Computed values

PBEsol run on tetragonal Ba₂MgSe₂F₂ (P4̄m2) finished: calculated energy band gap = 2.61 eV
r2SCAN+rVV10 run on trigonal Fe₂Ga₂Te₅ (P3̄m1) (remark: not the ground state) finished: crystal density = 6.000 g/cm³, avg. NN distance r_NN = 2.653 Å, lattice parameter a = 4.072 Å, c-axis length = 17.14 Å, mean distance between the Te site and its first-shell neighbors = 2.732 Å
PBEsol run on monoclinic RbAlP (C2/m), -1.6% uniaxial strain parallel to [010] finished: orientationally averaged effective hole mass (harmonic average) = 0.489 m₀, total energy per atom referenced to zero strain = 1.437 meV atom⁻¹, applied uniaxial stress (σ > 0 for tension) = -1.095 GPa
G0W0+BSE run on monoclinic ZnSn₂O₅ (C2/c) finished: refractive index at λ = 589 nm from the Bethe–Salpeter equation = 2.025
TM run on CsRbOsO4 (I-4), I-4 order with 78% unlike pairs finished: volume = 26.0 Å3/atom
HSE06+D3(BJ) run on CTe2 (P42/mnm) finished: volume = 33.1 Å3/atom
r2SCAN+rVV10 run on monoclinic Pb₂TeSe₆ (C2/m) finished: crystal density = 6.752 g/cm³, avg. NN distance r_NN = 2.710 Å, lattice parameter a = 13.81 Å, unit-cell parameter b = 4.014 Å, c-axis length = 9.011 Å, conventional unit-cell parameter β = 90.05 °
r2SCAN run on tetragonal MgTaCo₄Ga₂ (P4/mmm) finished: calculated energy band gap = 0.00 eV
HSE06 run on Mn2Pd3Ag4Au2 (C2/m), spins alternating (001) planes finished: calculated energy band gap = 0.00 eV
LDA run on tetragonal Ti₄N₃ (I4/mmm), 10 GPa finished: calculated energy band gap = 0.00 eV
MACE-MPA-0 (machine-learned potential) run on rhombohedral Pt₂CuAl₄ (R3̄m) finished: volume = 15.3 Å3/atom
HSE06 run on orthorhombic Mg₂GaSbN₄ (Pmc2₁) finished: calculated energy band gap = 2.14 eV
HSE06+D3 run on C5H4F2OS2 (C2/c), +1.5% biaxial strain in the (100) plane, other dimensions held finished: calculated energy band gap = 4.55 eV
PET-OMat-S (machine-learned potential) run on cubic Cr₆InSi (Pm3̄), under biaxial strain of +1% in the (001) plane finished: total energy per atom referenced to zero strain = 2.460 meV atom⁻¹, half-trace of the in-plane stress tensor (compression negative) = 3.082 GPa
SCAN+rVV10 run on monoclinic titanium trisulfide (TiS₃) (P2₁/m) (remark: doubtful) finished: orientationally averaged effective hole mass (harmonic average) = 0.684 m₀ [measured: hole mass 0.37 m_e (along a, nano-ARPES)]
PBEsol run on BaSrRhGe (R3m) (remark: doubtful) finished: mean magnitude of the group velocity on the Fermi surface = 2.001 10⁵ m/s